Calculated properties

Mo4SSe5Te2 (Pm) | PBE+D3(BJ) | V/N: 20.4 Å³/atom
cubic distrontium silicide (Fm-3m) | PBEsol | V/N: 36.1 Å³/atom; vs expt.: Sr2Si (Pnma): volume = 33.35 Å³/atom (diffraction)
elemental bismuth-V | LDA | bulk elastic modulus: 65 GPa; vs expt.: Bi (R-3m): bulk modulus = 30 GPa
ordered Si0.125Ge0.875 (Pmm2) | Tersoff (force field) (remark: without LO-TO splitting) | highest optical phonon frequency at Γ: 424 cm⁻¹
indium metal (In) (I-43d), (001) biaxial strain, ε = -3% | LDA | calculated bandgap: 0.00 eV; vs expt.: unstrained In (I4/mmm): band gap = 0 eV (a metal, no gap)
Cs2SeBrF6 (Fm-3m) | LDA | DOS within ~0.2 eV of E_F: 0.396 states/eV per atom
Cd3Br4Cl2 (P-1), (100) biaxial strain, ε = -1.2% | LDA | energy difference ΔE with respect to the unstrained lattice: 1.593 meV per atom | average of the two in-plane principal stresses (tension taken as positive): -0.819 GPa
Al2Ta3C5 (C2/m) | r²SCAN | ΔE_f: -0.37 eV atom⁻¹
SrHfTa2O8 (Cm), +1.5% biaxial strain in the (001) plane | PBE (remark: doubtful) | harmonic mean of the directional hole effective masses: 3.594 m0
AlBN2 (Cm) | PBEsol (remark: doubtful) | harmonic mean of the directional hole effective masses: 0.946 m0
Fe2RhCo (Cmcm), +3% biaxial strain in the (001) plane, other dimensions held | PBE | calculated bandgap: 0.00 eV
rubidium hexafluoronickelate(IV) (Rb2NiF6) (Fm-3m) | PBEsol | ΔE_f: -2.22 eV atom⁻¹
bromine(III) fluoride (BrF3) (Cmc21) | PBE0 | calculated lowest direct bandgap: 4.758 eV
PbAl2HfO6 (P4/mmm) | revPBE | ΔE_f: -2.24 eV atom⁻¹
RuFe3C4 (R3), -0.75% biaxial strain in the (11-20) plane | LDA | energy difference ΔE with respect to the unstrained lattice: 1.464 meV per atom | average of the two in-plane principal stresses (tension taken as positive): -3.585 GPa
wurtzite aluminum monophosphide, [1-100] axis strained uniaxially by +1% | BLYP | lowest optical-branch frequency at the BZ center (negative for an imaginary mode): 113.2 cm⁻¹